Computed values

According to HSE06, BaLaMgTaO6 (space group R3) has a calculated least direct gap of 5.86 eV, a calculated band gap with spin-orbit coupling of 5.79 eV, a density of 7.29 g/cm³ and an energy above competing phases of 29 meV/atom.
At the r²SCAN level, PdAu3 (space group I4/mmm) shows an energy of formation of -0.09 eV per atom. Experiment gives PdAu3 (alloy, Fm-3m) a formation enthalpy of -32 kJ/mol (298 K, direct reaction calorimetry).
According to r²SCAN, AlN (space group Pm-3n) has a shear modulus of 81 GPa and a Young's modulus of 211 GPa. When AlN (P63mc) is measured, the shear modulus is 126 GPa (ceramic, hot-pressed). When AlN (hexagonal, P63mc) is measured, the Young's modulus is 350 GPa (ceramic, approximate).
According to r2SCAN+rVV10, a neutral S vacancy (VS) in K3Sr5Sm4AsS11 (space group Pmma) (remark: 4f moments left out) has a change of the net moment by a vacancy of 0.96 μB.
At the r2SCAN+rVV10 level, the (0001) surface of NaLiBi2Te2Se2 (space group R-3m) shows an ionization potential of 4.75 eV.
According to r²SCAN, YThBe2Si2 (space group P-3m1) has a volume of 18.3 Å³ per atom.
According to r2SCAN+rVV10, the (111) surface of W2Fe2GaSb (space group I-42d) (no spin) (remark: may be polar) has a surface energy of 2.88 J/m².
According to r²SCAN, Na7La8NS14 (space group Cm) has a net moment of 0.00 μB per atom.
At the r2SCAN+rVV10 level, ZnPd(BO3)2 (space group P2_1/c) shows a density of 5.30 g/cm³, an energy above competing phases of 45 meV/atom and a cohesive energy of 5.36 eV/atom.
According to r2SCAN+D4, Bi3Sb2Se2 (space group R-3m) has a density of 8.02 g/cm³.
According to r²SCAN, the (001) surface of Ta5C3N3 (space group C2/m) has a surface energy of 1.36 J/m².
At the BEEF-vdW against the same mixture relaxed again level, Zr12C8S5 (space group R3m) (compare: mixture) shows an energy in BEEF-vdW above the mixture of its competing phases of 71 meV per atom.
At the r2SCAN+rVV10 level, EuAg7GaSn3Te4Se8 (space group P1) shows a shear modulus of 11 GPa and a Young's modulus of 29 GPa.
According to r²SCAN, tetragonal spinel CuRh2O4 has a volume of 10.9 Å³ per atom. As measured, it has a volume of 10.76 Å³/atom (295 K, diffraction).
At the r²SCAN level, the (01-15) surface of PbMg2ZrO6 (space group R3) shows a surface energy of 1.22 J/m².
According to r2SCAN+rVV10, La (space group P4_132) has an energy of formation of 0.08 eV per atom.